First-principles data

[r2SCAN+D3(BJ)] Na7LiSe4 (space group P-43m): volume = 24.4 Å³ per atom
[PET-OMat-S+D3(BJ) (machine-learned potential)] 2H-WSSe: volume = 18.7 Å³ per atom
[LDA] Cs2 F6 Ge1 (space group No. 164): volume = 16.3 Å³ per atom [experiment: Cs2 F6 Ge1 (Fm-3m): volume = 20.18 Å³/atom (diffraction)]
[GGA-PBEsol] C1 Ge2 Pb2 Sn1 (space group No. 5): volume = 25.7 Å³ per atom
[PET-MAD-S 1.6 (machine-learned potential)] zinc-blende ZnSe: volume = 22.7 Å³ per atom [experiment: volume = 22.55 Å³/atom (diffraction)]
[revPBE+D3(BJ)] Cl2 Cs1 Li1 (space group No. 129): volume = 28.9 Å³ per atom
[PET-OMat-S (machine-learned potential)] Cd1 Se1 Te1 Zn1 (space group No. 156): volume = 29.7 Å³ per atom
[PET-OMAD-S (machine-learned potential)] IrInBi (space group F-43m): volume = 22.7 Å³ per atom
[GGA-PBE] Al1 Ni5 (space group No. 12): volume = 11.2 Å³ per atom
[optB88-vdW] F1 Hf1 N1 (space group No. 31): volume = 13.5 Å³ per atom
[r²SCAN] Cd2 Hg2 S3 Se1 (space group No. 25): volume = 26.7 Å³ per atom
[PET-OMat-S (machine-learned potential)] Ni2 Si1 (space group No. 62): volume = 11.0 Å³ per atom [experiment: volume = 10.92 Å³/atom (diffraction)]